Computed values

With PBEsol, we obtain for SnGe<sub>4</sub>Si in #44 (biaxial ε<sub>∥</sub> = -1%, (001) plane) (remark: doubtful) an energy relative to the unstrained cell of 1.836 meV/atom. With LDA, we obtain for ZrSSe in #12 a theoretical smallest direct gap of 0.440 eV. Calculations on ZnSnO<sub>3</sub> in #161 (biaxial ε<sub>∥</sub> = +2%, (0001) plane) with PBE (remark: without LO-TO splitting) yield a highest zone-center phonon frequency of 616 cm-1. With GFN1-xTB (tight binding), we obtain for a sheet of C (biaxial strain ε<sub>∥</sub> = +1.6%) a lowest optical phonon at the zone centre (negative if imaginary) of 783.5 cm⁻¹. With LDA, we obtain for Pt<sub>2</sub>CoNiSi<sub>4</sub> in #6 (under 12 GPa) a volume of 12.4 Å³/atom. With PBEsol, we obtain for K6ZnS4 in P63mc a mean electron effective mass of 0.35 m_e. Calculations on NbMoRu6 in P-6m2 with MACE-MPA-0 (machine-learned potential) (remark: without LO-TO splitting) yield a highest zone-center phonon frequency of 196 cm-1. With LDA, we obtain for Sb in #65 a density of states within about 0.4 eV of the Fermi level of 0.544 states/eV per atom. Calculations on Ni<sub>4</sub>Ti<sub>3</sub>Al in #229 with PBE yield a formation energy of -0.42 eV/atom. With HSE06@PBE, we obtain for In<sub>3</sub>GaAl<sub>2</sub>N<sub>6</sub> in #156 (P3m1 ordering, 25% unlike pairs) a theoretical band gap of 1.51 eV. Experimentally, Si (Fd-3m) has a volume of 20.02 Å³/atom (298 K, diffraction). Calculations on hexagonal diamond Si with r²SCAN+rVV10 yield a volume of 20.0 Å³/atom. Calculations on ordered Si<sub>0.5</sub>Ge<sub>0.5</sub> in #166 (uniaxial strain ε = +1.5% along [0001]) with Tersoff (force field) yield an energy relative to the unstrained cell of 2.412 meV/atom and a uniaxial stress, positive in tension of 2.412 GPa. With PBEsol, we obtain for TiTaC<sub>2</sub> in #166 (+2% [0001] uniaxial strain, lateral dimensions fixed) a mean distance to the nearest neighbour of 2.196 Å, a shortest distance from Ta to its first shell of neighbours of 2.213 Å and a longest distance from Ta to its first shell of neighbours of 2.213 Å. Calculations on ordered PtSi<sub>0.25</sub>Ge<sub>0.75</sub> in #6 (biaxial ε<sub>∥</sub> = +2%, (100) plane) with r2SCAN yield a lattice constant a of 5.634 Å, a lattice constant b of 3.745 Å, a lattice constant c of 6.223 Å, a density of 12.98 g/cm³, a mean distance to the nearest neighbour of 2.462 Å and a shortest distance from Pt to its first shell of neighbours of 2.388 Å. In experiments on CdAg (Pm-3m), the volume is 18.46 Å³/atom (diffraction). Calculations on CsCl-type CdAg with LAK yield a volume of 20.9 Å³/atom. Calculations on ordered FeCuIn<sub>0.5</sub>Al<sub>0.5</sub> in #187 (under 5 GPa) with WC yield a net magnetic moment of 0.71 μB/atom. Calculations on SrSnBi2 in I4/mmm (-1.6% uniaxial strain along [110]) with BLYP (remark: doubtful: it relaxed to a cell whose proportions differ from the given one's by over 8%) yield a volume of 37.6 Å³/atom. Calculations on TiSi<sub>2</sub>O<sub>6</sub> in #21 (uniaxial strain ε = -1% along [100]) with rigid-ion Morse (force field) yield an energy relative to the unstrained cell of 0.546 meV/atom and a uniaxial stress, positive in tension of -1.125 GPa. Calculations on WCr<sub>3</sub>O<sub>12</sub> in #6 (biaxial ε<sub>∥</sub> = +3%, (001) plane) with PBE0 yield a theoretical smallest direct gap of 3.095 eV. With rSCAN, we obtain for ordered Ba<sub>0.5</sub>Ca<sub>0.5</sub>Mg<sub>2</sub>Sb<sub>2</sub> in #10 a volume of 30.6 Å³/atom. With PBEsol, we obtain for Nb<sub>6</sub>BiSb in #200 (biaxial ε<sub>∥</sub> = -1%, (001) plane) an energy relative to the unstrained cell of 4.472 meV/atom and a mean in-plane stress, positive in tension of -3.840 GPa. Calculations on ordered Sn<sub>0.75</sub>Si<sub>0.25</sub> in #156 (biaxial ε<sub>∥</sub> = -1%, (0001) plane) with PBE yield a lattice constant a of 4.430 Å, a lattice constant c of 22.29 Å, a density of 5.051 g/cm³, a mean distance to the nearest neighbour of 2.697 Å, a shortest distance from Si to its first shell of neighbours of 2.632 Å and a longest distance from Si to its first shell of neighbours of 2.685 Å. Experiment gives CoPd3 (alloy, Fm-3m) a saturation moment per atom of 0.85 μB (magnetic induction). Calculations on CoPd<sub>3</sub> in #221 with PBEsol yield a net magnetic moment of 0.76 μB/atom. With WC, we obtain for Fe<sub>2</sub>Co<sub>2</sub>Pd<sub>3</sub>Ni in #10 (biaxial ε<sub>∥</sub> = +1.6%, (001) plane) a net magnetic moment of 1.42 μB/atom. Calculations on InGaAlN<sub>3</sub> in #9 with PBEsol yield a mean electron effective mass of 0.17 m_e. Measurements on MgZn2O3 (alloy, P63mc) find a band gap of 3.99 eV (film, optical transmission). Calculations on MgZn<sub>2</sub>O<sub>3</sub> in #8 with HSE06@PBE yield a theoretical band gap of 3.07 eV. With optB88-vdW, we obtain for delafossite ScAgO2 in R-3m an elastic constant C33 of 332.8 GPa, an elastic constant C44 of 8.16 GPa and a Poisson's ratio (Hill average) of 0.376. With LDA, we obtain for Cs<sub>2</sub>AgBiCl<sub>6</sub> in #123 (under 6 GPa) a density of states within about 0.2 eV of the Fermi level of 0.111 states/eV per atom. Calculations on Na<sub>2</sub>MgSn in #194 (+2% [0001] uniaxial strain, lateral dimensions fixed) with MACE-MPA-0+D3(BJ) (machine-learned potential) (remark: without LO-TO splitting) yield a highest zone-center phonon frequency of 232 cm-1. With r2SCAN, we obtain for Co<sub>4</sub>PtGe in #187 a lattice constant a of 4.113 Å, a lattice constant c of 5.089 Å, a density of 11.22 g/cm³ and a mean distance to the nearest neighbour of 2.425 Å. Calculations on FeSeS in #31 (+2.4% biaxial strain in (100), no Poisson relaxation) with PET-OMAD-S (machine-learned potential) (remark: without LO-TO splitting) yield a highest zone-center phonon frequency of 360 cm-1. With PBE+D3(BJ), we obtain for Ga<sub>2</sub>SiTe in #156 (biaxial ε<sub>∥</sub> = -1%, (0001) plane) an energy relative to the unstrained cell of 2.451 meV/atom and a mean in-plane stress, positive in tension of -1.481 GPa.